GeS2 (space group P3121); DFT (r2SCAN) (remark: doubtful: it includes the strain energy of another functional's geometry); formation energy -0.3 eV per atom; vs observed: GeS2 (phase not stated): formation enthalpy = -125.4 kJ/mol (298 K)
IrO6Sc3 (space group R-3), (0001) plane strained biaxially by +0.5%; DFT (r2SCAN); calculated band gap 2.4 eV
AsB2P (space group R3m), (10-10) in-plane biaxial strain of +2.4%, no out-of-plane cell relaxation; DD-PBE0; calculated band gap 1.4 eV
Cd2Mg2S5Zn (space group Imm2); r2SCAN0; calculated smallest direct gap 4.090 eV; median energy of the optical transitions 8.618 eV
AgCu2In5 (space group Cm), (001) plane strained biaxially by -0.8%; hybrid DFT (HSE06) (remark: doubtful: the k-mesh, or the interpolation on it, may be too coarse); density of states within about 0.2 eV of the Fermi level 0.287 states/eV per atom
FeGaIrPt (space group F-43m); DFT (r2SCAN); magnetic moment 0.9 μB per atom
BaLa2MnS5 (space group I4/mcm), spins ferromagnetic; SOGGA; largest spin moment on one atom 3.999 μB; vs observed: BaLa2MnS5 (I4/mcm): ordered moment = 4.21 μB (for Mn, 7 K, powder neutron diffraction)
Ni5V (space group C2/m), using the TiNi5 cell parameters; DFT (r2SCAN); mean distance to the nearest neighbour 2.477 Å; mean distance from the V site to its 12 nearest neighbours 2.499 Å
CdMgSTe (space group Amm2); DFT (LDA); density of states within about 0.2 eV of the Fermi level 0.160 states/eV per atom; mean Fermi velocity 5.198 10⁵ m/s
CH5NO2 (space group Pc), at 1 GPa; DD-RSH-CAM; calculated band gap 9.9 eV
RuV2 (space group I4/mmm); RPA@PBEsol (remark: doubtful: it includes the strain energy of another functional's geometry); formation energy -0.3 eV per atom
Cu4GeHg2SnTe8 (space group Amm2); hybrid DFT (HSE06); calculated band gap 0.2 eV
Bi2Pt (space group C2/m); hybrid DFT (HSE06); volume 26 Å³ per atom; vs observed: Bi2Pt (Pa-3): volume = 25.08 Å³/atom (diffraction)
AuCdY2 (space group Fm-3m); DFT (PBEsol); density of states within about 0.2 eV of the Fermi level 0.792 states/eV per atom; mean Fermi velocity 3.961 10⁵ m/s
BiFe2O8Sb (space group Immm); PBEsol+DMFT; largest lasting moment of a d shell in the paramagnet 4.700 μB; largest instantaneous moment of a d shell 4.728 μB
CMn2 (space group C2/m), 90° spiral magnetic order; DFT (PBEsol); lattice constant a 4.799 Å; lattice constant b 2.716 Å; lattice constant c 4.290 Å; density 7.242 g/cm³; mean distance to the nearest neighbour 1.899 Å